Simulation summary

Calculations on trigonal MgZn₅Se₂Te₄ (P3m1) (-2.4% equibiaxial strain in (0001)) with GGA-PBEsol yield an effective mass of electrons of 0.11 m0. Calculations on Pb2Zn2SSe3 (R3m) (on the lattice of Pb2Cd2SSe3) with HSE yield an average nearest-neighbour interatomic distance of 2.691 angstrom and an average nearest-neighbor distance at the 4-coordinate Zn site of 2.572 angstrom. With TM, we obtain for tetragonal CdIn₂GeP₄ (I4̄2m) (remark: doubtful: it includes the strain energy of another functional's geometry) a heat of formation of -0.10 eV/atom. Calculations on monoclinic Bi₂InS₄I (C2/m) (-1.5% equibiaxial strain in (001)) with PET-MAD-S 1.6 (machine-learned potential) yield a mean atomic volume of 26.8 Å³ per atom. Calculations on cubic AuSnBi (P4̄3m) with HISS yield a calculated energy gap of 0.00 eV. Calculations on rhombohedral Sr₃NiPtO₆ (R3̄c) with HSE yield a calculated energy gap of 4.12 eV. With r²SCAN, we obtain for Cu4In4Se7S (Imm2) (-3.6% uniaxial strain along [010], other dimensions held) an average nearest-neighbour interatomic distance of 2.401 angstrom, a distance from indium to the closest atom in its first coordination shell of 2.512 angstrom and a longest In–neighbour distance in the first coordination sphere of 2.596 angstrom. With PET-MAD-S 1.6+D3(BJ) (machine-learned potential), we obtain for triclinic C₁₂H₁₂N₂Te₂ (P1̄) a mean atomic volume of 11.4 Å³ per atom. Experiment gives it a volume of 11.63 Å³/atom (93 K, diffraction). With GGA-PBEsol, we obtain for orthorhombic Ir₅Au (Cmmm) (+2% equibiaxial strain in (100)) a near-Fermi-level density of states (DOS, window half-width ≈ 0.2 eV) of 1.324 states/eV per atom, a strain energy per atom of 17.93 meV atom⁻¹ and a mean biaxial stress (tension positive) of 9.494 GPa. With TM, we obtain for MgCu2SiS2TeSe (Cc) (remark: doubtful: it includes the strain energy of another functional's geometry) a heat of formation of -0.37 eV/atom. With EAM (force field), we obtain for CoPd4Ni2Ag (P4mm) a C44 of 71.81 GPa, a Poisson's ratio from the Hill-averaged bulk and shear moduli of 0.361, a longitudinal acoustic velocity (polycrystalline average) of 4.592 km s⁻¹, an aggregate shear-wave velocity V_S of 2.141 km s⁻¹ and a Debye temperature from elastic constants of 298.9 K. Calculations on orthorhombic Ta₄WCr₃N₄ (Amm2) with HSE yield a calculated energy gap of 0.00 eV. With SOGGA11, we obtain for L21 Ni₂CuSn (under uniaxial strain of +1% in the [110] direction) a near-Fermi-level density of states (DOS, window half-width ≈ 0.2 eV) of 0.650 states/eV per atom, an avg. Fermi velocity v_F of 5.296 10⁵ m/s, a strain energy per atom of 0.103 meV atom⁻¹ and a tension-positive uniaxial stress of 0.043 GPa. With PET-OMat-S (machine-learned potential), we obtain for orthorhombic PdCo₂B (Cmcm) a mean atomic volume of 10.5 Å³ per atom. With DFT-LDA, we obtain for triclinic C₁₄N₂H₆SeS (P1) (remark: doubtful: it includes the strain energy of another functional's geometry) a heat of formation of 0.07 eV/atom. With optB88-vdW, we obtain for rhombohedral ScPd₂Ga₄ (R3̄m) (remark: doubtful: it includes the strain energy of another functional's geometry) a heat of formation of -0.56 eV/atom.